Simulation summary

When C8H4Cl2N2 (C2/c) is calculated with DFT (r2SCAN), the r2SCAN gap without SOC is 2.71 eV.
Experiment gives SbO2 (Pna21) a band gap of 3.26 eV (powder, UV-vis absorption at room temperature). When SbO2 (Pna21) is calculated with DFT (r2SCAN), the r2SCAN gap without SOC is 2.62 eV.
When Cs2H2As2O7 (C2/c) is calculated with DFT (r2SCAN), the r2SCAN gap without SOC is 4.61 eV.
We ran DFT (r2SCAN) on Ti2Ru3As2 (R3m) and found that its r2SCAN gap without SOC is 0.58 eV.
We ran DFT (r2SCAN) on Pb2In2Si2O9 (Pna21) and found that its r2SCAN gap without SOC is 3.79 eV.
We ran DFT (r2SCAN) on BiAu5S4 (P-1) and found that its r2SCAN gap without SOC is 0.21 eV.
We ran DFT (r2SCAN) on CH9Cl2N5 (P21/c) and found that its r2SCAN gap without SOC is 5.26 eV.
When Rb5O2F (Cmcm) is calculated with DFT (r2SCAN), the r2SCAN gap without SOC is 0.61 eV.
When Rb2CdSbH (P21/m) is calculated with DFT (r2SCAN), the r2SCAN gap without SOC is 1.73 eV.
When Hg3SnTe2F6 (C2/m) is calculated with DFT (r2SCAN), the r2SCAN gap without SOC is 2.73 eV.
We ran DFT (r2SCAN) on MgAl6O10 (Cm) and found that its r2SCAN gap without SOC is 3.66 eV.
We ran DFT (r2SCAN) on BiIn3S6 (P21/m) and found that its r2SCAN gap without SOC is 1.90 eV.
When Sr3P2 (Ia-3) is calculated with DFT (r2SCAN), the r2SCAN gap without SOC is 1.74 eV.
When C4H8N10O4 (P21/c) is calculated with DFT (r2SCAN), the r2SCAN gap without SOC is 3.80 eV.
When C15H16N2OS (P21) is calculated with DFT (r2SCAN), the r2SCAN gap without SOC is 3.39 eV.
When NaLiGe2Br6 (C2/c) is calculated with DFT (r2SCAN), the r2SCAN gap without SOC is 3.42 eV.
When C18H14O3 (P-1) is calculated with DFT (r2SCAN), the r2SCAN gap without SOC is 1.18 eV.
When Sr2BeHfS5 (Cmc21) is calculated with DFT (r2SCAN), the r2SCAN gap without SOC is 1.37 eV.
We ran DFT (r2SCAN) on Ba2TaN3 (Cmce) and found that its r2SCAN gap without SOC is 2.28 eV.
We ran DFT (r2SCAN) on Cs6H3ClF2 (C2/m) and found that its r2SCAN gap without SOC is 3.62 eV.
When Li3NbO4 (P2/c) is calculated with DFT (r2SCAN), the r2SCAN gap without SOC is 4.40 eV.
We ran DFT (r2SCAN) on C13H9Cl2N5 (P-1) and found that its r2SCAN gap without SOC is 3.34 eV.
We ran DFT (r2SCAN) on Sr2PbZrO6 (P21/c) and found that its r2SCAN gap without SOC is 2.83 eV.
When Rb5AgO2S (P4/mmm) is calculated with DFT (r2SCAN), the r2SCAN gap without SOC is 1.72 eV.
We ran DFT (r2SCAN) on Tl2PtI4Br2 (C2/m) and found that its r2SCAN gap without SOC is 0.69 eV.
When AgZnF3 (R-3c) is calculated with DFT (r2SCAN), the r2SCAN gap without SOC is 2.19 eV.
We ran DFT (r2SCAN) on KSO3Cl (P-3m1) and found that its r2SCAN gap without SOC is 4.76 eV.
When YSbI6 (C2) is calculated with DFT (r2SCAN), the r2SCAN gap without SOC is 2.62 eV.
When RbAlSiO4 (P63) is calculated with DFT (r2SCAN), the r2SCAN gap without SOC is 5.27 eV.
In experiments on RbAuI3 (C2/m), the band gap is 1.11 eV (distorted double perovskite, monoclinic, powder absorption spectroscopy). When RbAuI3 (C2/m) is calculated with DFT (r2SCAN), the r2SCAN gap without SOC is 0.59 eV.
When KLiSeO3·2H2O (P1) is calculated with DFT (r2SCAN), the r2SCAN gap without SOC is 5.10 eV.
Measurements on BiO2 (C2/c) find an optical gap of 2.0 eV (at an unstated temperature). When BiO2 (Pnna) is calculated with DFT (r2SCAN), the r2SCAN gap without SOC is 1.56 eV.